formula, space group, system, measured, functional, calculated smallest direct gap [eV]
Ag2CdSiS3Se(010) slab, Cm, 15.7 Å film, -, HISS+SOC, 2.693
anatase TiO2(110) slab, I41/amd, 4.0 Å film, "bulk TiO2 (anatase, I41/amd): smallest direct gap 3.5 eV", LAK, 2.359
Li3Ba2TaN4(001) slab, C2/c, 9.6 Å film, -, HSE06 hybrid DFT, 1.982
SiP, R-3m, "two-dimensional structure, 1 layer", bulk SiP (Cmc21): band gap 1.71 eV, HISS, 3.553
Ga4AlP5(11-20) slab, R3m, 5.8 Å film, -, HSEsol, 1.217
Sr2Sc2O5(010) slab, C2/m, 6.2 Å film, -, HISS, 4.555
Ga2AlPAs2, Imm2, -, -, HSE06 hybrid DFT, 2.223
GaSiO3(11-20) slab, P-31m, 9.4 Å film, -, HSE06 hybrid DFT, 4.766
Ag2ClBr(100) slab, Fmm2, 5.6 Å film, -, DFT (PBEsol), 1.775
SrTiN2, P4/nmm, -, "band gap 1.63 eV (polycrystal, optical absorption edge)", DFT-LDA, 0.718
AgTlI2(100) slab, I4/mcm, 12.3 Å film, -, HSE06 hybrid DFT, 2.337
CaMg5As4(11-20) slab, P-3m1, 4.3 Å film, -, HISS, 2.044